Calculated properties

At the r²SCAN level, a 2D sheet of hexagonal SnZnSe₂ in P6₃mc (1-layer-thick film) (remark: doubtful) shows an electron affinity of 4.9 eV.
According to PBEsol, tetragonal La₂PdGa (1 1 0) in P4/mmm (10.3 Å slab) has a surface energy of 0.9 J/m².
According to r²SCAN, tetragonal Zr₂AuZn (1 1 0) in P4/mmm (4.4 Å slab) has a surface energy of 1.6 J/m².
At the r²SCAN level, tetragonal AgCu₅Zn₄ (1 0 1) in P4/mmm (5.7 Å slab) (remark: doubtful: the k-mesh, or the interpolation on it, may be too coarse) shows a density of states within about 0.2 eV of the Fermi level of 0.331 states/eV per atom.
At the PBEsol level, Ba2Mg2Au2Si3Ge in C2 (remark: doubtful: it relaxed to a cell whose proportions differ from the given one's by over 8%) shows a formation energy of -0.5 eV per atom.
At the PBEsol+DMFT level, orthorhombic CoSn₄ (0 1 0) in Ccce (5.7 Å slab) shows a largest lasting moment of a d shell in the paramagnet of 0.233 μB, a largest instantaneous moment of a d shell of 1.343 μB and a mass enhancement of the quasiparticles of 1.218.
According to PBEsol, a (110) film of ScPt2In (about 7 Å thick, with Sn for the outermost In) (remark: doubtful) has a work function of 4.3 eV.
At the HISS level, a 2D sheet of hexagonal WTe₂ (tungsten ditelluride) in P-6m2 (3 monolayers) shows a theoretical band gap of 1.4 eV. Experiment gives WTe2 (Pmn21) a band gap of 0.07 eV (nanostructure, 1 layer, micro-focus laser ARPES at 30-40 K).
According to DD-r²SCANH, a neutral Nb-site vacancy in monoclinic Sr₂Nb₂O₇ (strontium pyroniobate) in C2/m (supercell of 33 atoms) has a theoretical widest gap near the Fermi level of 4.683 eV, a theoretical gap between filled and empty levels of 4.683 eV, a net spin moment of the cell of 3 μB and a largest spin moment on one atom of 0.873 μB. Measurements on Sr2Nb2O7 (Cmc21) find an optical gap of 3.87 eV (at an unstated temperature, by diffuse reflectance, on a powder).
According to r²SCAN+D3(BJ), the (11-20) surface of MgZn2N2 in P-3m1 (6.6 Å film) has a theoretical smallest direct gap of 1.182 eV.
According to HSE06, a neutral Cs interstitial in Cs2TiSb2 in Ibam (30-atom cell) has a theoretical widest gap near the Fermi level of 0.861 eV, a theoretical gap between filled and empty levels of 0.861 eV, a net spin moment of the cell of 1 μB and a largest spin moment on one atom of 0.645 μB.
According to r²SCAN, a neutral interstitial Cu atom in trigonal TlGeSbBr₆ in P312 (supercell of 27 atoms) has a largest shift of a host atom of 0.452 Å.